tetragonal potassium trifluorocuprate(II) in I4/mcm / LAK / volume per atom: 13 Å³ per atom [measured: volume 13.48 Å³/atom (diffraction)]
chromium(III) oxide chloride (CrOCl) in Pmmn / DFT (PBE) / volume per atom: 18 Å³ per atom
KBaB$_5$O$_9$ in P2$_1$/c / rev-vdW-DF2 / volume per atom: 12 Å³ per atom [measured: volume 12.29 Å³/atom (296 K, diffraction)]
half-Heusler HoNiSb / PBE0 / volume per atom: 21 Å³ per atom [measured: volume 20.46 Å³/atom (diffraction)]
tetragonal iron hemiboride in I4/mcm / DFT (r2SCAN) / volume per atom: 9 Å³ per atom [measured: volume 9.24 Å³/atom (diffraction)]
jadarite (NaLiHSiB$_3$O$_8$) / r²SCAN0 / volume per atom: 10 Å³ per atom [measured: volume 9.90 Å³/atom (298 K, diffraction)]
Mg2Si in Fm-3m / HSEsol / volume per atom: 21 Å³ per atom [measured: volume 21.22 Å³/atom (diffraction)]
B33 ZrPt / PET-OMATPES (a learned potential that was trained on r²SCAN), at its own relaxed structure and not DFT's / volume per atom: 19 Å³ per atom [measured: ZrPt (Pm-3m): volume 18.13 Å³/atom (diffraction)]
delafossite copper(I) chromite / DFT (LDA) / volume per atom: 10 Å³ per atom [measured: volume 10.91 Å³/atom (diffraction)]
Zn2Te3O8 in C2/c / HSEsol / volume per atom: 14 Å³ per atom [measured: volume 14.82 Å³/atom (diffraction)]
K$_3$Ta$_2$AsSe$_{11}$ in Cc / optB88-vdW / volume per atom: 28 Å³ per atom [measured: volume 27.78 Å³/atom (diffraction)]
TlCr5Se8 in C2/m / hybrid DFT (HSE06) / volume per atom: 22 Å³ per atom [measured: volume 20.76 Å³/atom (diffraction)]
Rb2In2(Te4O10)(TeO3)2 in P-1 / B3LYP / volume per atom: 19 Å³ per atom [measured: volume 17.27 Å³/atom (298 K, diffraction)]
Ta$_4$AlC$_3$ MAX phase / r²SCANh / volume per atom: 13 Å³ per atom [measured: volume 12.64 Å³/atom (293 K, diffraction)]
uranium trialuminide (UAl$_3$) in Pm$\bar{3}$m / optB88-vdW / volume per atom: 20 Å³ per atom [measured: volume 19.23 Å³/atom (diffraction)]
CsGdCdSe$_3$ in Cmcm / PBE0 / volume per atom: 33 Å³ per atom [measured: volume 31.48 Å³/atom (153 K, diffraction)]
lacunar spinel GaV$_4$S$_8$ in F$\bar{4}$3m / vdW-DF2 / volume per atom: 19 Å³ per atom [measured: volume 17.34 Å³/atom (diffraction)]
cubic Laves phase ScCo$_2$ / vdW-DF-cx / volume per atom: 13 Å³ per atom [measured: volume 13.63 Å³/atom (diffraction)]
C15 NbCr$_2$ / HSE06+D3 / volume per atom: 13 Å³ per atom [measured: volume 14.13 Å³/atom (diffraction)]
Sr$_2$SnSe$_5$ in P2$_1$2$_1$2 / revPBE / volume per atom: 29 Å³ per atom [measured: volume 26.77 Å³/atom (293 K, diffraction)]
1T-chromium ditelluride / BLYP / volume per atom: 30 Å³ per atom
CeIn$_3$ in Pm$\bar{3}$m / SCAN / volume per atom: 26 Å³ per atom [measured: volume 25.80 Å³/atom (diffraction)]
Rb$_2$Cu$_2$TiS$_4$ in P4$_2$/mcm / r²SCANh / volume per atom: 23 Å³ per atom [measured: volume 22.95 Å³/atom (153 K, diffraction)]
body-centered tetragonal niobium(IV) oxide in I4$_1$/a / r²SCAN0 / volume per atom: 12 Å³ per atom [measured: volume 11.71 Å³/atom (diffraction)]
MnGeAs2 in I-42d / revPBE / volume per atom: 24 Å³ per atom
zircon-type holmium vanadate / PBE+U / volume per atom: 13 Å³ per atom [measured: volume 12.98 Å³/atom (diffraction)]
holmium(III) phosphate (HoPO$_4$) in I4$_1$/amd / AM05 / volume per atom: 12 Å³ per atom [measured: volume 11.86 Å³/atom (diffraction)]
CaTe$_2$O$_5$ in P2$_1$/c / BLYP / volume per atom: 20 Å³ per atom [measured: volume 16.87 Å³/atom (293 K, diffraction)]
cubic perovskite barium iridium trioxide / DFT (PBE) / volume per atom: 13 Å³ per atom [measured: volume 13.79 Å³/atom (diffraction)]
tetragonal silver gallium disulfide / DFT (PBEsol) / volume per atom: 21 Å³ per atom [measured: volume 21.30 Å³/atom (diffraction)]
chalcopyrite copper aluminium disulphide / B3LYP / volume per atom: 19 Å³ per atom [measured: volume 18.38 Å³/atom (diffraction)]
orthorhombic europium manganite / optB86b-vdW / volume per atom: 11 Å³ per atom [measured: volume 11.67 Å³/atom (diffraction)]